DFT results

LaFBr2 in P63/mmc, +1.5% uniaxial strain along [11-20] | r²SCAN+rVV10 | volume per atom 26.9 Å^3/atom
Bi2STeBr2 in No. 156, on the lattice of Bi2STeCl2 | HSE06+D3 | avg. NN distance rNN 2.915 Å | average nearest-neighbor distance at the 3-coordinate Br site 3.047 Å
TiNiSn intermetallic in No. 194 | r²SCAN-L | electronic DOS in a window of about ±0.2 eV centered on the Fermi energy 0.940 states/eV per atom
aluminum tungsten oxide Al6WO12 in No. 148 | MACE-MPA-0 (machine-learned potential) (remark: without LO-TO splitting) | highest-frequency Γ mode without LO–TO splitting 844 cm⁻¹
ordered Mg0.4Zn0.6Se0.8Te0.2 in No. 160, -3.6% uniaxial strain along [1-100], other dimensions held | HSE06 | avg. NN distance rNN 2.491 Å | shortest center-to-vertex distance in the Se coordination polyhedron 2.448 Å | longest Se bond length in the first coordination shell 2.554 Å
rock-salt PbTe in Fm-3m | AM05 | calculated E_gap 0.78 eV [lab value: band gap 0.3 eV (298 K)]
HfScCu intermetallic in No. 123 | BEEF-vdW | formation energy -0.10 eV per atom
strontium indium oxide Sr3InO in No. 221 | LDA+U (remark: without LO-TO splitting) | highest-frequency Γ mode without LO–TO splitting 238 cm⁻¹
rubidium lead iridium hydride RbPbIrH6 in No. 156, on the lattice of KPbIrH6 | LDA | average electronic part of the relative permittivity 5.746 | long-wavelength index of refraction (isotropic average) 2.397 | birefringence Δn (ne − no) -0.539
barium tin sulfide Ba2SnS3 in No. 15 | r2SCAN | volume per atom 30.8 Å^3/atom
ordered Ba0.5Sr0.5Cu2 in No. 71 | PET-OMat-S (machine-learned potential) | formation energy -0.05 eV per atom
ordered Rb0.5Cs0.25K0.25AgTe in No. 12 | HSE06 | calculated E_gap 1.29 eV
Cd5SnS4Te2 in P3m1 | HISS | calculated minimum vertical band gap 1.176 eV | hole effective mass mh* harmonically averaged over directions 0.357 mₑ
barium hafnium oxide Ba4Hf3O10 in No. 139 | r²SCAN+D3(BJ) | calculated minimum vertical band gap 4.277 eV
SrOBr in No. 12, at 6 GPa | HSE06+D3 | volume per atom 19.8 Å^3/atom
IrPTe in No. 31 | PBEsol (remark: doubtful: the gap is so narrow that the bands may be inverted) | electron effective mass m* 0.47 mₑ
silver nickel aluminum oxide AgNi2AlO4 in No. 121, on the lattice of AgZn2AlO4 | PBEsol (remark: without LO-TO splitting) | highest-frequency Γ mode without LO–TO splitting 669 cm⁻¹
CdHg3Se2STe in Cm | LAK (remark: doubtful: it includes the strain energy of another functional's geometry) | formation energy -0.21 eV per atom
TaNb5Fe2 in I4/mmm | PET-OMat-S (machine-learned potential) | Voigt–Reuss–Hill shear modulus 44.22 GPa | Hill-averaged Young's modulus 123.0 GPa | second-order elastic constant C11 249.3 GPa | second-order elastic constant C12 162.7 GPa | second-order elastic constant C13 150.6 GPa | second-order elastic constant C33 258.1 GPa
ordered MgSe0.5Te0.5 in No. 160 | WC | formation energy -1.02 eV per atom
RbCdYF6 in P312 | r2SCAN | cell parameter a 6.011 Å | D_calc 3.704 g/cm^3 | avg. NN distance rNN 2.262 Å
Pt3S2O2Te2 in No. 8 | PBEsol | isotropic aggregate VS 1.960 km/s | elastic Debye temperature θD 253.5 K
Cu2GeCl6 in R-3, on the lattice of Cu2SnCl6 | LDA (remark: without LO-TO splitting) | highest-frequency Γ mode without LO–TO splitting 281 cm⁻¹
TiZr3N4 in Pmmm | SOGGA11 | formation energy -1.79 eV per atom
molybdenum oxide Mo2O3 in No. 167, +1.5% uniaxial strain along [11-20], other dimensions held | TASK | electronic DOS in a window of about ±0.2 eV centered on the Fermi energy 0.134 states/eV per atom
MgYSiGe2 in No. 156 | PBEsol (remark: doubtful) | intraband plasma frequency ωp (E ∥ c) 1.233 eV | bulk resistivity × MFP, c direction 204.8 10⁻¹⁶ Ω m²
yttrium ruthenium phosphide YRu6P4 in No. 187 | LAK | volume per atom 14.4 Å^3/atom
strontium iridium fluoride SrIrF6 in No. 148 | HISS (remark: doubtful) | calculated E_gap 3.26 eV
ordered Mg0.2Cd0.4Zn0.4Se in No. 44 | PBEsol | isotropic aggregate VS 1.943 km/s | elastic Debye temperature θD 221.3 K
TiSn3S3Se5 in P3m1, +1.6% uniaxial strain along [1-100] | rVV10 (remark: without LO-TO splitting) | highest-frequency Γ mode without LO–TO splitting 301 cm⁻¹
lutetium tantalum oxide LuTaO4 in No. 88, on the lattice of LuVO4 | r2SCAN | static relative permittivity 28.2 [lab value: unstrained LuTaO4 (M'-type fergusonite, P2/a, P2/c): static permittivity 16.2 (ceramic, 300 K, infrared reflectivity fit)]
LiAgAl2Te4 in I-42m | r2SCAN | volume per atom 30.2 Å^3/atom